When Ti2SiGe (C2/m) (-1.2% biaxial strain in the (001) plane) is calculated with DFT (PBEsol), the mean atomic volume is 14.8 A^3/atom.
When Fe6MgGe6 (P6/mmm) is calculated with DFT (PBE), the mean atomic volume is 13.6 A^3/atom. In experiments on Fe6MgGe6 (P6/mmm), the volume is 13.76 Å³/atom (diffraction).
When Zn2GeHfO6 (R3) is calculated with DFT (PBEsol), the mean atomic volume is 10.6 A^3/atom.
We ran r2SCAN meta-GGA on β-copper monochloride and found that its mean atomic volume is 19.2 A^3/atom. Measurements on CuCl (P63mc) find a volume of 21.25 Å³/atom (diffraction).
When Al3N2P (P3m1) is calculated with LAK, the mean atomic volume is 13.4 A^3/atom.
When 3R-molybdenum(IV) sulfide (R3m) (ε_[0001] = -1%, uniaxial) is calculated with PBE+D3(BJ), the mean atomic volume is 17.0 A^3/atom. When unstrained MoS2 (R3m) is measured, the volume is 17.68 Å³/atom (diffraction).
We ran PET-OMat-S+D3(BJ) (machine-learned potential) on TaInSr2O6 (C2/m) and found that its mean atomic volume is 13.6 A^3/atom. Measurements on TaInSr2O6 (C2/m) find a volume of 13.61 Å³/atom (diffraction).
When orthorhombic potassium metaniobate is calculated with DFT (PBEsol), the mean atomic volume is 12.8 A^3/atom. In the lab, KNbO3 (Amm2) shows a volume of 12.94 Å³/atom (diffraction).
When NbTaO5 (I4mm) is calculated with PET-OMAD-S (machine-learned potential), the mean atomic volume is 18.8 A^3/atom.
We ran non-SCC DFTB (tight binding) on silicon(IV) oxide (Ima2) ((001) biaxial strain, ε = +0.5%) and found that its mean atomic volume is 17.0 A^3/atom. In the lab, unstrained SiO2 (P3121) shows a volume of 12.56 Å³/atom (diffraction).
When ZnAuMn2 (P4/mmm) is calculated with DFT (PBE), the mean atomic volume is 15.2 A^3/atom.
We ran rVV10 on TiMo2TaS8 (Pmm2) and found that its mean atomic volume is 19.2 A^3/atom.
We ran MACE-MPA-0 (machine-learned potential) on SrCaTi2O6 (P4/mmm) and found that its mean atomic volume is 12.0 A^3/atom.
We ran DFT-LDA on Sn4PbS5 (I4/mmm) and found that its mean atomic volume is 23.4 A^3/atom.
We ran DFT (PBE) on bcc calcium metal and found that its mean atomic volume is 42.2 A^3/atom. As measured, Ca (Fm-3m) has a volume of 43.34 Å³/atom (diffraction).
When Ni5Fe2Mn3 (P4/mmm) is calculated with MEAM (force field), the mean atomic volume is 11.7 A^3/atom.
When ω-titanium ((11-20) biaxial strain, ε = +0.8%) is calculated with MACE-MPA-0 (machine-learned potential), the mean atomic volume is 17.1 A^3/atom. When unstrained Ti (P63/mmc) is measured, the volume is 17.64 Å³/atom (diffraction).
We ran PET-MAD-S 1.6 (machine-learned potential) on SrZn2Sb2 (P-3m1) (at 6 GPa) and found that its mean atomic volume is 24.4 A^3/atom. In experiments on SrZn2Sb2 (P-3m1) at ambient pressure, the volume is 27.06 Å³/atom (diffraction).
We ran PBE+D3(BJ) on alpha-MgCl2 (R-3m) and found that its mean atomic volume is 22.2 A^3/atom. Experimentally, it has a volume of 21.88 Å³/atom (diffraction).
We ran PET-OMat-S (machine-learned potential) on Zn3MgSe2Te2 (P3m1) ((0001) biaxial strain, ε = +1.6%) and found that its mean atomic volume is 28.2 A^3/atom.
When Mo4W3 (R3m) (ε_[0001] = +1.5%, uniaxial) is calculated with DFT (PBEsol), the mean atomic volume is 15.6 A^3/atom.
When half-Heusler MnPtSb is calculated with DFT-LDA, the mean atomic volume is 18.7 A^3/atom. Experiment gives it a volume of 19.86 Å³/atom (diffraction).
We ran MACE-MPA-0+D3(BJ) (machine-learned potential) on Ga3InTe4 (P3m1) ((0001) biaxial strain, ε = +2%) and found that its mean atomic volume is 31.4 A^3/atom.
When tin ditelluride (P-3m1) is calculated with PBE+D3(BJ), the mean atomic volume is 30.1 A^3/atom.